Calculated properties

Compound; Symmetry; Method; Shear modulus [GPa]; Young's modulus [GPa]; Poisson's ratio; ρ_calc [g/cc]; Bulk modulus −V(∂P/∂V) [GPa]; A_U; experiment
orthorhombic Al5PtIrLa; Imm2, orthorhombic; r2SCAN; 56.5; 143; 0.27; 7.36; 102; 0.20; -
orthorhombic MnScB4; Pbam, orthorhombic; r2SCAN; 204; 468; 0.14; 4.51; 216; 0.12; -
trigonal Fe4NbTi; P-3m1, trigonal; r2SCAN; 90.9; 228; 0.25; 7.45; 154; 0.12; -
Mg6VH16; Fm-3m; r2SCAN; 39.0; 95.7; 0.23; 1.73; 58.0; 0.26; -
triclinic Na2SiO2(OH)2·4H2O; P-1, triclinic; r2SCAN+rVV10; 13.0; 35.1; 0.35; 1.82; 37.6; 0.55; density 1.749 g/cm³
triclinic CaSi2O5; P-1, triclinic; r2SCAN; 83.4; 208; 0.24; 3.55; 119; 1.1; CaSi2O5 (C2/c): bulk modulus 178.2 GPa (single crystal, single-crystal X-ray diffraction to 5.9 GPa)
Au5Zn2Al2; C2/m; r2SCAN; 18.1; 51.7; 0.43; 12.9; 119; 19; -
V3IrPt2; Imma; r2SCAN; 145; 361; 0.25; 14.5; 237; 0.86; -
Sr4Fe3InO12; Im-3m; r2SCAN+U; 92.5; 231; 0.25; 5.73; 155; 0.00; -
orthorhombic CsP7; Pbcm, orthorhombic; r2SCAN+rVV10; 11.5; 28.5; 0.24; 2.78; 17.0; 2.5; -
monoclinic Ga3Ir2Sr2; C2/m, monoclinic; r2SCAN; 38.0; 98.8; 0.30; 8.53; 79.3; 1.4; -
CaAgGa; C2/m; r2SCAN; 27.4; 70.8; 0.29; 5.47; 55.9; 0.53; -
monoclinic ZrSe2S; P21/m, monoclinic; r2SCAN+rVV10; 19.0; 48.6; 0.28; 4.97; 32.9; 4.6; -
tetragonal IrRhTi4; P4/mmm, tetragonal; r2SCAN; 99.7; 253; 0.27; 8.85; 183; 0.14; -
trigonal Y3As2P; P-3m1, trigonal; r2SCAN; 59.3; 144; 0.21; 5.14; 84.1; 0.40; -
tetragonal AlIrCaSi2; I-4m2, tetragonal; r2SCAN; 70.3; 177; 0.26; 6.22; 123; 0.16; -
tetragonal ZnAu3Mg2Sc2; P-4m2, tetragonal; r2SCAN; 38.3; 102; 0.33; 9.09; 97.2; 1.3; -
monoclinic Bi6HfO16P2; C2, monoclinic; r2SCAN; 28.3; 73.5; 0.30; 8.15; 57.2; 2.7; -
trigonal ordered In0.5Ga0.5MoO4; P-3m1, trigonal; r2SCAN+U; 24.2; 61.6; 0.27; 4.19; 35.1; 1.3; -
orthorhombic ordered Ba0.5Sr0.5Sn0.5Ge0.5; Amm2, orthorhombic; r2SCAN; 22.5; 55.4; 0.23; 5.03; 34.0; 0.44; -
hexagonal ZnBa2Ge3; P63/mmc, hexagonal; r2SCAN; 30.7; 75.6; 0.23; 5.56; 46.8; 0.11; -
tetragonal Pt9IrMn2; P4/mmm, tetragonal; r2SCAN; 91.5; 244; 0.33; 19; 244; 0.23; -
cubic RhFe4Zr; F-43m, cubic; r2SCAN; 80.1; 208; 0.30; 8.41; 173; 0.09; -
tetragonal Al2ZnS4; I-42m, tetragonal; r2SCAN; 31.4; 78.7; 0.25; 2.84; 52.9; 1.2; Al2ZnS4 (wurtzite, P63mc): density 2.727 g/cm³ (prepared at 1100 C, X-ray diffraction)
Pt2Al3; P-3m1; r2SCAN; 85.2; 219; 0.28; 9.82; 169; 0.10; Pt2Al3 (phase not stated): density 9.862 g/cm³ (phase stable below 1794 K, X-ray)
trigonal SnAuPdSb; P3m1, trigonal; r2SCAN; 27.5; 75.5; 0.37; 10.4; 99.7; 0.71; -
La2ZnSb4; P-4m2; r2SCAN+rVV10; 33.0; 84.2; 0.28; 6.93; 60.7; 0.74; -
trigonal PdBa3Te2O9; P-3m1, trigonal; r2SCAN; 59.7; 154; 0.29; 6.86; 125; 0.02; -
monoclinic BaCF; C2/m, monoclinic; r2SCAN; 13.3; 36.6; 0.37; 4.33; 46.9; 6.7; -
tetragonal Zn2CuV; P4/mmm, tetragonal; r2SCAN; 59.6; 154; 0.29; 7.73; 124; 2.4; -
orthorhombic CuYS2; P212121, orthorhombic; r2SCAN; 36.2; 94.3; 0.30; 4.49; 79.2; 0.33; -
monoclinic C12H11N5O; P21, monoclinic; r2SCAN+rVV10; 6.3; 16.5; 0.31; 1.45; 13.5; 3.9; -